First-principles data

AlPSSe3 [#1] | MACE-MPA-0+D3(BJ) (machine-learned potential) | bulk modulus: 27 GPa
Ba2ZnTe2F2 [#115], under +2.25% shear between [001] and [100] | r²SCAN | average nearest-neighbor distance: 2.665 Å | shortest Te–X distance (X in the first shell): 2.687 Å | distance from Te to its farthest first-shell neighbor: 2.710 Å
Ti5Pt3 [P-4m2] | r²SCAN | mean atomic volume: 15.6 Å³/atom
copper selenophosphate [#215] | vdW-DF3-opt1 | formation energy from the elements: -0.09 eV per atom
Pd4Zn2CdSn [#123] | r2SCAN+SOC | formation energy from the elements: -0.48 eV per atom
KLaTe2 [#166] | PBEsol | mean atomic volume: 37.7 Å³/atom [measured: volume = 38.36 Å³/atom (diffraction)]
ZrRh2Ga [Immm] | SG4 | mean atomic volume: 15.3 Å³/atom
SrHg3Ga [#107] | MACE-MPA-0 (machine-learned potential) (remark: without LO-TO splitting) | maximum zone-center phonon frequency (no LO-TO splitting): 145 cm^-1
La2ZnSi [Amm2] | PBEsol | bulk modulus: 56 GPa
MgZnS2 [#166] | PBEsol | volumetric mass density: 2.841 g/cm^3 | average nearest-neighbor distance: 2.232 Å | a: 3.918 Å | c-axis lattice parameter: 20.28 Å | mean distance d_avg of the 2 nearest atoms from the Zn site: 2.112 Å
indium monophosphide | OFR2 | theoretical minimum direct band gap: 0.750 eV [measured: band gap = 1.29 eV (zincblende, 300 K)]
HgAl2Se4 [#111] | mBEEF | formation energy from the elements: -0.77 eV per atom
SrCu2Al3 [#191], at the lattice parameters of SrAg2Al3 | LDA | DOS within ~0.2 eV of EF: 0.331 states/eV per atom
Ca3CoC4 [#12], (100) plane strained biaxially by +1% | HSE06 | mean atomic volume: 15.5 Å³/atom
NbRu2Pt [#12] | vdW-DF3-opt1 | DOS within ~0.4 eV of EF: 0.736 states/eV per atom
Sn6STe5 [P-3m1], at 2 GPa | HSE06 | mean atomic volume: 29.4 Å³/atom
AuBiO2 [#12] | MACE-MPA-0 (machine-learned potential) | formation energy from the elements: -0.84 eV per atom
ScPdAuZn [#216] | HSE03+SOC | theoretical bandgap: 0.00 eV
NdInOSe2 [#129], at 4.5 gigapascals | r²SCAN | theoretical bandgap: 0.00 eV
In2SnTe3S2 [#1] | PBEsol | average distance between Te and its 2 nearest neighbours: 2.772 Å
Ru3InSi2 [#123] | PET-MAD-S 1.6 (machine-learned potential) | C44: 92.94 GPa | Hill-averaged Poisson ratio: 0.272 | longitudinal sound speed in the polycrystalline material: 5.902 km s⁻¹ | polycrystalline transverse sound velocity: 3.302 km s⁻¹ | Debye characteristic temperature from elastic data: 456.5 K
Co4Al2InGe [#47] | r2SCAN+rVV10 | DOS within ~0.4 eV of EF: 0.401 states/eV per atom | spin polarization near the Fermi level: 14.94 % | maximum atom-resolved spin moment: 0.913 μ_B
TiNbGaAl [Pmmm] | AM05 | DOS within ~0.2 eV of EF: 0.575 states/eV per atom | mean Fermi velocity ⟨vF⟩: 4.704 10⁵ m/s
Sc3Sb2 [R-3m] | PBEsol | mean atomic volume: 24.8 Å³/atom